DFT results

[r²SCAN] NaBrF6 (R-3m): formation energy = -1.44 eV/atom
[RPA@PBEsol] Heusler Co2FeSi (remark: doubtful: it includes the strain energy of another functional's geometry): formation energy = -0.31 eV/atom; vs experimental value: formation enthalpy = -154 kJ/mol, or -0.398 eV/atom (powder, 298 K, high-temperature direct synthesis calorimetry)
[HSE06+D3(BJ)] Ge3S4Te2 (C2/m): formation energy = -0.18 eV/atom
[PET-MAD-S 1.6 (machine-learned potential)] LaNbP2 (R-3m): formation energy = -1.23 eV/atom